At the PBEsol+D3(BJ) level, dimagnesium silicide (Mg₂Si) [Fm3̄m] (+2% biaxial strain parallel to (111), zero out-of-plane strain) (remark: without LO-TO splitting) shows a top optical phonon of 296 cm⁻¹. When unstrained Mg2Si (Fm-3m) is measured, the highest zone-centre phonon is 266.9 cm⁻¹ (300 K, infrared-active TO mode).

According to r2SCAN, Ga₂SeTe₂ [Imm2] (remark: without LO-TO splitting) has a top optical phonon of 265 cm⁻¹.

According to HSE12s, AlInMn [P4₂/mmc] (remark: not the ground state; doubtful; without LO-TO splitting) has a top optical phonon of 274 cm⁻¹.

According to MACE-MPA-0 (machine-learned potential), hexagonal Mn₃Ge [P6₃/mmc] (uniaxial ε_[0001] = -2.25%, ε⊥ = 0) (remark: without LO-TO splitting) has a top optical phonon of 234 cm⁻¹.

According to MACE-MPA-0 (machine-learned potential), InAl3AsBi3 [Amm2] (remark: without LO-TO splitting) has a top optical phonon of 284 cm⁻¹.

At the SevenNet-0 (machine-learned potential) level, CdCsAs [P4/nmm] (remark: without LO-TO splitting) shows a top optical phonon of 125 cm⁻¹.

According to MACE-MPA-0 (machine-learned potential), scheelite-type CaMoO4 [I41/a] (+0.5% biaxial strain in the (110) plane) (remark: without LO-TO splitting) has a top optical phonon of 835 cm⁻¹. As measured, unstrained CaMoO4 (scheelite, I41/a) has a highest zone-centre phonon of 880 cm⁻¹ (powder, Raman).

According to HSE06, PbAu₃Sr₂ [R3̄m] (remark: without LO-TO splitting) has a top optical phonon of 132 cm⁻¹.

According to PET-OMat-S (machine-learned potential), FeGeN₂ [P6₃/mmc] (remark: without LO-TO splitting) has a top optical phonon of 691 cm⁻¹.

According to rVV10, LaLu2F3At6 [Cm] (remark: without LO-TO splitting) has a top optical phonon of 266 cm⁻¹.

According to PBEsol, chalcopyrite zinc tin diarsenide (+1% isotropic strain within the (001) plane) (remark: without LO-TO splitting) has a top optical phonon of 233 cm⁻¹.

According to r2SCAN, Si₅CGe₄ [I4̄m2] (sheared by +2.4% between the [110] and [001] axes) (remark: without LO-TO splitting) has a top optical phonon of 558 cm⁻¹.

At the r2SCAN level, CsK2InCl6 [R3] (+1% biaxial strain in the (0001) plane) (remark: without LO-TO splitting) shows a top optical phonon of 265 cm⁻¹.

At the MACE-MPA-0 (machine-learned potential) level, CaAg4Zn2 [I4/mmm] (remark: without LO-TO splitting) shows a top optical phonon of 169 cm⁻¹.

According to PBEsol, In₃Ni₃Rh₃ScY₂ [Imm2] (remark: without LO-TO splitting) has a top optical phonon of 235 cm⁻¹.

At the PBEsol level, beryllium telluride (BeTe) [P4₂/mnm] (under uniaxial strain of -2% in the [110] direction) (remark: without LO-TO splitting) shows a top optical phonon of 512 cm⁻¹. Experimentally, BeTe (F-43m) has a highest zone-centre phonon of 461 cm⁻¹ (film, Raman scattering).

According to r2SCAN, Hg2Mg4SeTe5 [P3m1] (-1.6% uniaxial strain along [11-20]) (remark: without LO-TO splitting) has a top optical phonon of 301 cm⁻¹.

According to LDA, aluminium nitride (AlN) [P6₃/mmc] (remark: without LO-TO splitting) has a top optical phonon of 799 cm⁻¹. Experimentally, AlN (F-43m) has a highest zone-centre phonon of 646 cm⁻¹ (film, infrared spectroscopic ellipsometry).

According to PBEsol, LaAlTa2O8 [P2/m] (remark: without LO-TO splitting) has a top optical phonon of 813 cm⁻¹.

According to r2SCAN, AlInAg₂SeS₃ [P1] (remark: without LO-TO splitting) has a top optical phonon of 426 cm⁻¹.

According to PET-MAD-S 1.6+D3(BJ) (machine-learned potential), CdBeSi₂As₄ [I4̄] (remark: without LO-TO splitting) has a top optical phonon of 499 cm⁻¹.

According to HSE06, NbAuAl [P-6m2] (remark: without LO-TO splitting) has a top optical phonon of 345 cm⁻¹.

According to HSEsol+SOC, CdCaSrTeO₆ [Cm] (remark: without LO-TO splitting) has a top optical phonon of 764 cm⁻¹.

At the PBEsol level, ordered InP₀.₅Sb₀.₅ [R3m] (remark: without LO-TO splitting) shows a top optical phonon of 305 cm⁻¹.